DFT (r2SCAN) predicts that Co3 Ir3 Mo1 Ti1 in P-4m2, No. 115 has a density of 14.44 g/cc, a mean distance to the closest neighbouring atom of 2.607 Å, a lattice parameter along the a axis of 3.726 Å, a lattice constant c of 7.432 Å and an average of the 12 shortest interatomic distances from the Ir site of 2.637 Å. DFT (r2SCAN) gives BiGaAlAs3 in C2221 a density of 5.471 g/cc, a mean distance to the closest neighbouring atom of 2.531 Å, a lattice parameter along the a axis of 6.110 Å, a b lattice parameter of 17.61 Å, a lattice constant c of 5.987 Å and an average of the 4 shortest interatomic distances from the Bi site of 2.852 Å. DFT (r2SCAN) gives B4 Ta1 V1 in P6/mmm, No. 191 ((2,2) superlattice) a density of 9.018 g/cc, a mean distance to the closest neighbouring atom of 1.958 Å, a lattice parameter along the a axis of 3.043 Å, a lattice constant c of 12.64 Å, an average distance d_avg from Ta to the 12 nearest atoms of 2.423 Å and an average distance d_avg from V to the 12 nearest atoms of 2.303 Å. DFT (r2SCAN) gives ditantalum carbide (Ta2C) in R-3m, No. 166 a density of 14.87 g/cc, a mean distance to the closest neighbouring atom of 2.176 Å, a lattice parameter along the a axis of 3.106 Å, a lattice constant c of 14.99 Å and an average of the 3 shortest interatomic distances from the Ta site of 2.176 Å. In the lab, Ta2C (P-3m1) shows a density of 14.9 g/cm³ (X-ray density). DFT (r2SCAN) gives As3 In4 N1 in Amm2, No. 38 a density of 5.836 g/cc, a mean distance to the closest neighbouring atom of 2.413 Å, a lattice parameter along the a axis of 4.108 Å, a b lattice parameter of 8.283 Å, a lattice constant c of 11.68 Å and an average of the 4 shortest interatomic distances from the As site of 2.615 Å. DFT (r2SCAN) predicts that YZr2Rh3 in P4/mmm has a density of 8.648 g/cc, a mean distance to the closest neighbouring atom of 2.827 Å, a lattice parameter along the a axis of 3.265 Å, a lattice constant c of 10.45 Å and an average of the 8 shortest interatomic distances from the Zr site of 2.808 Å. hybrid DFT (HSE06) predicts that Mg1 N2 Sr1 Zn1 in I4mm, No. 107 has a density of 4.197 g/cc, a mean distance to the closest neighbouring atom of 2.004 Å, a lattice parameter along the a axis of 3.621 Å, a lattice constant c of 12.39 Å and an average of the 5 shortest interatomic distances from the Mg site of 2.501 Å. DFT (r2SCAN) predicts that rhenium(VI) oxide (ReO3) in P6322, No. 182 has a density of 8.608 g/cc, a mean distance to the closest neighbouring atom of 1.888 Å, a lattice parameter along the a axis of 4.842 Å, a lattice constant c of 4.451 Å and a shortest interatomic distance involving Re of 1.888 Å. In experiments on ReO3 (P6322), a = 4.85, c = 4.48 Å (powder X-ray diffraction). In experiments on ReO3 (Pm-3m), the density is 7.43 g/cm³. DFT (r2SCAN) predicts that ordered ZnZr0.5Ti0.5 in P4mm, No. 99 has a density of 6.582 g/cc, a mean distance to the closest neighbouring atom of 2.750 Å, a lattice parameter along the a axis of 2.978 Å, a lattice constant c of 7.678 Å and an average of the 12 shortest interatomic distances from the Zn site of 2.826 Å. DFT (r2SCAN) gives Cu8Ga in I4/mmm a density of 9.074 g/cc, a mean distance to the closest neighbouring atom of 2.526 Å, a lattice parameter along the a axis of 7.623 Å, a lattice constant c of 3.641 Å and an average of the 12 shortest interatomic distances from the Cu site of 2.551 Å. DFT (r2SCAN) gives Bi4 Cs1 K1 Mg4 Rb2 in I4mm, No. 107 a density of 4.868 g/cc, a mean distance to the closest neighbouring atom of 3.254 Å, a lattice parameter along the a axis of 7.029 Å, a lattice constant c of 17.62 Å and an average of the 4 shortest interatomic distances from the Bi site of 3.005 Å. DFT (r2SCAN) gives N1 O1 V1 in P21/c, No. 14 a density of 5.018 g/cc, a mean distance to the closest neighbouring atom of 1.835 Å, a lattice parameter along the a axis of 4.716 Å, a b lattice parameter of 4.693 Å, a lattice constant c of 4.906 Å and an angle between the a and c axes of the conventional cell of 99.31 deg.